Computed values

crystal	symmetry	case	measured	theory	result
Ti3Cu2	No. 139	-	-	optPBE-vdW	DOS within ~0.2 eV of EF 1.112 states/eV per atom; VRH shear modulus G 51.48 GPa; Hill Young's modulus EH 135.3 GPa; elastic constant C11 166.2 GPa; elastic constant C12 94.02 GPa; elastic constant C13 104.3 GPa
MgCdSn2As4	No. 82	-	-	hybrid DFT (HSE06)	electron effective mass 0.06 m₀
HfCdGa2	No. 123	-	-	MS-PBEl	E_form -0.3 eV per atom
Sc3WO	No. 221	using the Sc3NbO cell parameters	-	DFT (PBEsol)	DOS within ~0.2 eV of EF 0.600 states/eV per atom; free-carrier plasma energy averaged over all directions 3.749 eV; orientation-averaged ρλ product 15.80 10⁻¹⁶ Ω m²
CV2	P-3m1	+1% uniaxial strain along [0001]	unstrained CV2 (Pbcn): volume 10.99 Å³/atom (diffraction)	DFT (r2SCAN)	mean atomic volume 11 Å³/atom
Ru3Mo3N4	No. 99	-	-	DFT (PBEsol)	calculated E_gap 0.0 eV
MgScNi	No. 107	-	-	DFT-LDA	DOS within ~0.2 eV of EF 0.594 states/eV per atom; avg. Fermi velocity vF 4.344 10⁵ m/s
NaAuBaTeSe	No. 3	-2.4% uniaxial deformation along [010]	-	DFT (r2SCAN)	longest center-to-vertex distance in the Na coordination polyhedron 3.373 Å; average transverse strain 0.964 %